Simulation summary

| compound | space group | system | method | remark | V/N [Å³/atom] | measured |
|---|---|---|---|---|---|---|
| wurtzite mercuric selenide | - | - | Stillinger-Weber (force field) | - | 28.1 | HgSe (F-43m): volume = 28.15 Å³/atom (diffraction) |
| Ti8FeCo3In4 | P1 | at 8 GPa | r2SCAN+rVV10 | - | 15.5 | - |
| CsKP3 | Fmmm, #69 | - | PBEsol | - | 31.5 | - |
| KAg3CdC6N6 | P312, #149 | +0.5% isotropic strain within the (0001) plane | PBEsol | - | 19.6 | - |
| Ba2SeH2 | I4/mmm, #139 | uniaxial [100] strain of +1.6% | HSE06 | - | 24.4 | - |
| CuIn6Sb2 | P-6 | - | PET-OMAD-S (machine-learned potential) | - | 25.1 | - |
| Tl2NbO3F | I4mm | - | vdW-DF2 | - | 18.4 | - |
| SnTiSe3Te | Cm, #8 | - | r2SCAN+rVV10 | - | 26.3 | - |
| BaMgZnGa2 | C2, #5 | - | PBEsol | - | 23.0 | - |
| SrCaSn2O6 | P4/mmm, #123 | - | r2SCAN | - | 13.2 | - |
| PbZrS3 | Pm-3m, #221 | - | PBEsol | - | 24.1 | PbZrS3 (Pnma): volume = 23.63 Å³/atom (diffraction) |
| Cu2WSe5 | C2/m, #12 | - | PBEsol | - | 23.5 | - |
| CH3SiNO | Pnma, #62 | +1% isotropic strain within the (001) plane | r2SCAN+D3(BJ) | - | 12.3 | - |
| Ti15Cd6Bi2As | Fmmm, #69 | - | HSE06 | - | 18.0 | - |
| Cs4TlSb3 | Pmm2 | - | r2SCAN | - | 49.1 | - |
| C7H16F3NO3S | P-1, #2 | - | r2SCAN+rVV10 | doubtful: the cell isn't fully relaxed | 9.2 | volume = 10.01 Å³/atom (173 K, diffraction) |
| YCoAl4 | Cmcm, #63 | - | PBEsol | - | 16.8 | - |
| BeNaAgSiSe4 | I-4 | I-4 order with 33% unlike pairs | PBEsol | - | 22.6 | - |
| Ti3GaC | Pm-3m, #221 | -1.5% isotropic strain within the (001) plane | PET-OMat-S (machine-learned potential) | - | 14.1 | - |
| Zn6Si2NF | Fm-3m, #225 | - | WC | - | 14.2 | - |
| IrGa | Pnma, #62 | - | r2SCAN+SOC | - | 15.2 | IrGa (Pm-3m): volume = 13.55 Å³/atom (diffraction) |
| InGaMgSe4 | R3m, #160 | - | SCAN+rVV10 | - | 25.4 | - |
| Tl2YBiS4 | Imma, #74 | - | PET-OMAD-S (machine-learned potential) | - | 24.8 | - |
| LiScTe2 | Pnnm | - | r2SCAN+D3(BJ) | - | 25.1 | - |